First-principles data

PBE gives In2SbBi(010) surface in #11 (9.7 Å film) (remark: doubtful) a density of states within about 0.2 eV of the Fermi energy of 0.359 states/eV per atom.
PBE predicts that ordered Ga0.5Al0.5Sb(11-20) surface in #156 (4.4 Å film) has a calculated minimum vertical band gap of 1.432 eV.
r2SCAN predicts that RuScGe in #189 has a calculated E_gap of 0.00 eV.
PBE gives a neutral Te vacancy in a sheet of B2S2Te (35-atom cell) a density of states within about 0.4 eV of the Fermi energy of 0.344 states/eV per atom.
PBEsol gives Pt3NiCo4B4 in #38 a density ρ of 12.84 g/cm3, an average nearest-neighbor distance of 2.118 Å, a lattice constant a of 4.562 Å, a lattice constant b of 7.204 Å, a c of 7.262 Å and an average distance from Ni to its 15 nearest neighbors of 2.547 Å.
rev-vdW-DF2 gives 2H-TaS2 in #194 a density of states within about 0.2 eV of the Fermi energy of 0.755 states/eV per atom.
MACE-MPA-0 (machine-learned potential) gives double perovskite NbYBa2O6 a volume of 15.7 Å³/atom. When it is measured, the volume is 14.99 Å³/atom (diffraction).
PW91 predicts that Pd on a lattice site (Pd_Ag) in fcc Ag (1 in 27) (remark: doubtful) has a density of states within about 0.4 eV of the Fermi energy of 0.238 states/eV per atom.